DFT results

Cs4ZnCl6 [Im-3m, #229], +1.5% uniaxial strain parallel to [001] by DFT-PBE -> calculated band gap 3.9 eV
AuZn2 [I4/mmm], +0.75% uniaxial strain along [110] by PET-MAD-S 1.6 (machine-learned potential) -> volume 15 Å³/atom
ordered PtGe0.5Si0.5 [Pmc21, #26], -0.75% uniaxial strain parallel to [010] by DFT-PBEsol -> volume 16 Å³/atom
InAlPBi [R3m, #160] by DFT-PBEsol (remark: doubtful) -> density of states within about 0.2 eV of the Fermi level 0.032 states/eV per atom
Mn4Sn2CN [P-3m1, #164] by DFT-PBE -> net magnetic moment 0.8 μB/atom
As2GaAl2N5 [R3m] by PET-OMAD-S (machine-learned potential) -> formation energy -0.3 eV/atom
antiperovskite Cr3GaN, (001) in-plane biaxial strain of +1% by PET-OMat-S (machine-learned potential) -> volume 11 Å³/atom
copper iron selenide [P3m1, #156], (0001) in-plane biaxial strain of -1.5% by DFT-PBE -> lattice constant a 3.847 Å, lattice constant c 6.601 Å, density 5.443 g/cm³, mean distance to the nearest neighbour 2.371 Å, shortest distance from Se to its first shell of neighbours 2.338 Å, longest distance from Se to its first shell of neighbours 2.422 Å; vs measured: unstrained CuFeSe2 (eskebornite, Pm-3m): density 5.35 g/cm³ (directly measured)
Ba2ZrTiO6 [P4/mmm], +1% biaxial strain in the (100) plane by DFT (LDA) -> calculated band gap 2.0 eV; vs measured: unstrained Ba2ZrTiO6 (alloy, Pm-3m): band gap 3.3 eV (diffuse reflectance)
ZrHfMo2Si4 [Pmm2, #25] by DFT-r2SCAN -> density 7.274 g/cm³, mean distance to the nearest neighbour 2.560 Å, lattice constant a 3.562 Å, lattice constant b 7.311 Å, lattice constant c 5.032 Å, mean distance from the Hf site to its 4 nearest neighbours 2.708 Å
cobalt(II,III) oxide [Fd-3m, #227], (111) in-plane biaxial strain of +0.8% by PW91 -> calculated band gap 0.2 eV
PtFe3 [P4/mmm, #123], fixed MnFe3 cell by WC -> net magnetic moment 1.6 μB/atom; vs measured: unstrained Fe0.75Pt0.25 (Pm-3m): saturation moment per atom 2.15 μB
LaRu4Sb12 [Im-3] by PET-OMAD-S (machine-learned potential) -> formation energy -0.3 eV/atom
CdInAlO4, sheet by HSE06@PBE (remark: doubtful) -> ionization energy 6.1 eV
anti-CdCl2-type Cs2O [R-3m] by DFT-PBE -> volume 38 Å³/atom; vs measured: volume 33.10 Å³/atom (diffraction)
VTaO4 [I41md, #109], (001) in-plane biaxial strain of +2% by DFT-PBEsol -> density of states within about 0.4 eV of the Fermi level 0.354 states/eV per atom, spin polarisation near the Fermi level 90.36 %, largest spin moment on one atom 1.726 μB, energy relative to the unstrained cell 10.29 meV/atom, mean in-plane stress, positive in tension 7.779 GPa
Mn2PbSb3O8 [Ama2, #40] by DFT-r2SCAN -> net magnetic moment 0.0 μB/atom
tetragonal zirconia by PBE+U (remark: without LO-TO splitting) -> highest zone-center phonon frequency 627 cm-1; vs measured: highest zone-centre phonon 648 cm⁻¹ (tetragonal, powder, Raman spectroscopy)
Fe2Pt3Co3 [P4mm, #99] by MACE-MPA-0 (machine-learned potential) -> shear modulus (Hill average) 93.50 GPa, Young's modulus (Hill average) 245.6 GPa, elastic constant C11 306.9 GPa, elastic constant C12 170.2 GPa, elastic constant C13 182.3 GPa, elastic constant C33 289.2 GPa
ZrMoSi [P-62m, #189] by MACE-MPA-0 (machine-learned potential) -> bulk modulus 198 GPa
MgSn7O8 [I4mm, #107] by MACE-MPA-0+D3(BJ) (machine-learned potential) -> volume 18 Å³/atom
CuPt-ordered In0.5Ga0.5P, (0001) in-plane biaxial strain of +3% by GLLB-SC -> mean electron effective mass 0.12 m_e; vs measured: In0.5Ga0.5P (partially ordered, R3m): electron mass 0.08 m_e (film, from linear shift of interface free-electron to acceptor line in GaAs/In0.5Ga0.5P heterostructure, magneto-photoluminescence)
β-silicon nitride [P63/m, #176], +2.25% shear, axes [0001] and [11-20] by HSE06@PBE -> calculated smallest direct gap 5.963 eV; vs measured: unstrained Si3N4 (cubic spinel, Fd-3m): band gap 4.8 eV (powder, soft X-ray absorption and emission spectroscopy)
AlScSi2O7 [C2, #5] by DFT-PBEsol -> calculated band gap 4.7 eV